magnesium metavanadate (#12), under 4 GPa / DFT-PBEsol / calculated min. direct gap 2.502 eV
Sb4AlNAs4 (I-4), on the lattice of Sb4GaNAs4 / SG4 / DOS near E_F (about ±0.2 eV) 0.266 states/eV per atom
ordered Sc0.75Al0.25N (#139), +1% (001) biaxial strain, out-of-plane dimension fixed / HSEsol / calculated band gap E_g 1.3 eV
Cu2ZnGeTe4 (I-4), -2% uniaxial strain along [100] / DFT-r2SCAN / lowest zone-centre optic mode frequency (negative when imaginary) 56.01 cm^-1
TiSe2I2 (#12) / rVV10 / bulk modulus B 22 GPa
lithium thallium gallium telluride Li2TlGaTe4 (#82) / DFT-PBEsol / E_form -0.5 eV/atom
CSi3 (#187), +2.25% (0001) biaxial strain, out-of-plane dimension fixed / DFT-HSE06 / DOS near E_F (about ±0.2 eV) 0.081 states/eV per atom / strain-induced change in total energy 12.90 meV per atom / mean in-plane normal stress in the tension-positive convention 5.906 GPa
ordered InZr0.5Ti0.5 (#99) / r2SCAN+rVV10 / DOS near E_F (about ±0.2 eV) 0.822 states/eV per atom / ⟨v_F⟩ 3.190 10⁵ m/s
D03 Fe3Ga, shear strain of +2.25% between the [001] and [110] directions / DFT-PBEsol / DOS near E_F (about ±0.2 eV) 0.822 states/eV per atom / ⟨v_F⟩ 2.533 10⁵ m/s / spin polarization ratio near the Fermi energy -38.92 % / maximum local spin moment 2.410 Bohr magnetons / strain-induced change in total energy 2.744 meV per atom / shear stress τ 3.450 GPa; vs observed: unstrained Fe3Ga (Fm-3m): ordered moment 1.7 μB (for Fe)
Cs2TiF4Cl2 (C2/m), at 1 GPa / HISS / calculated band gap E_g 5.6 eV
potassium yttrium tetrafluoride (#123) / G0W0+BSE / binding energy of the lowest Q = 0 exciton 2.099 eV / optical gap (lowest bright exciton) 8.929 eV / refractive index at λ = 589 nm from the Bethe–Salpeter equation 1.521
MgCuPdAu (Pmmm) / DFT-r2SCAN / E_form -0.5 eV/atom